Simulation summary

When Tl2NaRhF6 (Fm-3m) is calculated with PET-OMat-S (machine-learned potential), the volume per atom is 16.2 Å³ per atom. As measured, it has a volume of 15.49 Å³/atom (diffraction).
We ran EAM (force field) on CuAl3 (Cmmm) and found that its volume per atom is 15.5 Å³ per atom.